Calculated properties

| Formula | Space group | Case | Functional | Remark | Result | experimental value |
|---|---|---|---|---|---|---|
| NiCs2Po2 (010) | Immm, No. 71 | 8.4 Å thick film | GGA-PBEsol | - | valence band maximum below the vacuum level 3.27 eV | - |
| Ti2GeN | R-3m, No. 166 | germanium-site gallium, 1 out of 7 | HSE | - | density of electronic states g(E) within roughly 0.4 eV on either side of the Fermi level 0.462 states/eV per atom | - |
| CuPdBa2P2 (11-20) | P-6m2, No. 187 | 8.3 Å thick film | GGA-PBEsol | - | work function φ 3.14 eV | - |
| AuAg3 | C2/m | (010) surface, 4.3 Å film | HSE | doubtful: it includes the strain energy of another functional's geometry | surface formation energy 0.94 J/m^2 | - |
| tetradymite-type Sb2SeTe2 | - | antimony-site gallium, 1 out of 14 | HSE12s | - | calculated max. energy gap near EF 0.639 eV; calculated gap between the highest occupied and lowest unoccupied levels 0.639 eV | undoped Sb2SeTe2 (R-3m): band gap 0.34 eV (296 K, optical transmission) |
| RbH2OF (010) | Pnma, No. 62 | 8.3 Å thick film | HSE | - | valence band maximum below the vacuum level 7.74 eV | - |
| AlCa2Si (010) | Amm2, No. 38 | 6.6 Å thick film | r2SCAN+D3(BJ)-ATM | - | surface formation energy 1.09 J/m^2 | - |
| La2Rh2Ga | Cmce | - | r²SCAN | - | cell volume per atom 22.0 Å3/atom | - |
| ordered In0.25Al0.75Sb (11-20) | R3m, No. 160 | 8.8 Å thick film | GGA-PBEsol | - | electron affinity 4.14 eV | - |
| Ag3Y3Si2Ge | P31m, No. 157 | silicon-site arsenic, 1 out of 6 | r²SCAN | - | cell length a 7.068 Å; c-axis length 4.219 Å; average distance from the dopant site to its 9 nearest neighbors 2.934 Å; relative change in mean atomic volume 0.145 % | - |
| Pt | Fm-3m | (311) surface, 4.7 Å film | HSE | doubtful: it includes the strain energy of another functional's geometry | surface formation energy 1.83 J/m^2 | Pt (Fm-3m): mean surface energy 2.28 J/m² (solid at melting point) |
| PtLi2H6 (111) | Fm-3m, No. 225 | 15.3 Å thick film | HISS | - | valence band maximum below the vacuum level 7.26 eV | - |